First-principles data

Crystal	Symmetry	System	Theory	Result	experiment
Al₃BP₄	Amm2	-	LDA+SOC	calculated smallest direct gap 0.988 eV	-
Cl₆K₂LaRb	R3	uniaxial strain ε = +3% along [0001]	MVS	calculated smallest direct gap 5.527 eV	-
BaCa₂OP₂Sr	I4mm	uniaxial strain ε = +1% along [001]	HISS	calculated smallest direct gap 1.789 eV; energy relative to the unstrained cell 0.646 meV/atom; uniaxial stress, positive in tension 0.828 GPa	-
AlIn₂Sb₃	Imm2	-	HSE06	calculated smallest direct gap 0.908 eV	-
YSc4InN6	Pmmm	-	vdW-DF3-opt2	calculated smallest direct gap 0.452 eV	-
CuAlTe2	I-42d	-	M11	calculated smallest direct gap 6.520 eV	band gap 2.06 eV
S₅SeSnZr₂	P3m1	external pressure of 3 GPa	TASK	calculated smallest direct gap 1.756 eV	-
O₆PbSc₂Sn	R3	+3% equibiaxial strain in (0001), other strain components zero	HSE06	calculated smallest direct gap 3.485 eV; energy relative to the unstrained cell 27.51 meV/atom; mean in-plane stress, positive in tension 10.61 GPa	-
AlBNP	P3m1	+1.5% equibiaxial strain in (0001), other strain components zero	HSE06	calculated smallest direct gap 2.184 eV	-
rhombohedral molybdenum disulfide	-	(0001) plane strained biaxially by -0.8%	B1WC	calculated smallest direct gap 2.582 eV	-
2H-SnS2	P-3m1	-3% uniaxial strain along [1-100]	r2SCAN+D3(BJ)	calculated smallest direct gap 2.222 eV	unstrained SnS2 (P-3m1): smallest direct gap 2.88 eV (optical measurement)
Sr2AgAs	R-3m	-	WC	calculated smallest direct gap 0.636 eV	-
AsNiSc	F-43m	(001) plane strained biaxially by -1.5%	r2SCAN0	calculated smallest direct gap 2.209 eV	-
C₄CdHgN₄S₄	I-4	uniaxial strain ε = +3% along [100]	LDA	calculated smallest direct gap 2.446 eV	unstrained C4CdHgN4S4 (I-4): band gap 3.27 eV
C40 chromium disilicide	-	uniaxial strain ε = +4.5% along [11-20]	GW (G0W0@HSE06)	calculated smallest direct gap 0.915 eV	unstrained CrSi2 (P6222): smallest direct gap 0.67 eV (optical absorption)
AsCdSSc	R3m	-	mBJ	calculated smallest direct gap 2.672 eV	-
GaInO₆SnSr	R3	using the SrAlInSnO₆ cell parameters	evGW0@r2SCAN	calculated smallest direct gap 4.071 eV	-
P₄Sn₃	P-43m	-	ωB97X	calculated smallest direct gap 5.584 eV	-
CuLaMgP₂	P3m1	using the MgYCuP₂ cell parameters	HSEsol	calculated smallest direct gap 1.636 eV	-
Li2SnGeSe3S	Cm	-0.8% biaxial strain in the (100) plane	PBE0	calculated smallest direct gap 3.090 eV	-
RbHS	Cmcm	at 6 GPa	HSE06	calculated smallest direct gap 4.221 eV	-
Al₃GaInP₅	Imm2	-	HSE06	calculated smallest direct gap 2.300 eV	-
C₄HfSi₃	R3m	-	HSE06	calculated smallest direct gap 2.162 eV	-
Cd₂MgS₈Zn₅	P3m1	-	mBJ	calculated smallest direct gap 3.185 eV	-
tungsten trioxide	Pbcm	-	HISS+SOC	calculated smallest direct gap 3.246 eV	WO3 (P21/c): smallest direct gap 3.5 eV (direct optical gap, photoelectrochemical)
CsLaTe2O8	P-3m1	-	PBE0	calculated smallest direct gap 5.572 eV	-
Al₂InN₄Sc	P2/m	-	DD-r2SCANH	calculated smallest direct gap 3.296 eV	-
lithium hexafluorotantalate	Fm-3m	using the LiVF₆ cell parameters	HSE06	calculated smallest direct gap 8.516 eV	-
Au2S	Pn-3m	at 2 GPa	GW (G0W0@PBEsol)	calculated smallest direct gap 2.696 eV	-
BaF₃Rb	R3c	-	PBEsol	calculated smallest direct gap 5.753 eV	-
HfO₄Sr₂	Pbam	(001) plane strained biaxially by +1.5%	HSE06	calculated smallest direct gap 5.015 eV; energy relative to the unstrained cell 5.072 meV/atom; mean in-plane stress, positive in tension 3.571 GPa	-
Br₄CsCu₂Li	I222	uniaxial strain ε = -0.5% along [100]	vdW-DF3-opt1	calculated smallest direct gap 2.761 eV	-